DFT results

With HSEsol, we obtain for MoNb (space group No. 227) a computed band gap E_g of 0.0 eV.

With r2SCAN+D3(BJ)-ATM, we obtain for orthorhombic perovskite lanthanum yttriate a computed band gap E_g of 5.0 eV.

With SCAN, we obtain for Sc3Pt2 (space group P-3m1) a computed band gap E_g of 0.0 eV.

With r2SCAN, we obtain for Cs2PtSSe (space group No. 44) a computed band gap E_g of 1.4 eV.

With B3LYP, we obtain for FeRuGa6 (space group No. 31) a computed band gap E_g of 1.4 eV.

With HSE06, we obtain for Li2GeSSe2 (space group Cmc21) a computed band gap E_g of 2.8 eV.

With PBEsol, we obtain for LiInSSe (space group No. 24) (uniaxial strain ∥ [100]: +3%) a computed band gap E_g of 1.8 eV.

With HISS, we obtain for Co3PtMn4 (space group No. 229) a computed band gap E_g of 0.0 eV.

With WC, we obtain for La2Pt2Hg (space group No. 71) (same cell size and shape as La2Pt2Zn) a computed band gap E_g of 0.0 eV.

Calculations on ZrPtAl (space group No. 189) with vdW-DF3-opt1 yield a computed band gap E_g of 0.0 eV.

Calculations on HfPdNi2Ge2 (space group No. 99) ((001) in-plane biaxial strain of +2%) with WC yield a computed band gap E_g of 0.0 eV.

Calculations on HgCdC4N4S4 (space group I-4) (-1.5% uniaxial strain along [100]) with SCAN0 yield a computed band gap E_g of 4.5 eV. When unstrained HgCdC4N4S4 (I-4) is measured, the band gap is 3.27 eV.

Calculations on SrCa3Cu (space group Pm-3m) with HSE06 yield a computed band gap E_g of 0.0 eV.

Calculations on Li2RhO2F (space group P-3m1) with PBEsol+DMFT yield a computed band gap E_g of 2.5 eV.

Calculations on SnPtS2Te2 (space group No. 10) with r2SCAN+rVV10+SOC yield a computed band gap E_g of 0.2 eV.

Calculations on LaSeF (lanthanum fluoroselenide) (space group No. 166) with CAM-B3LYP yield a computed band gap E_g of 5.9 eV. Experimentally, LaSeF (P4/nmm) has a band gap of 2.3 eV (powder, diffuse reflectance).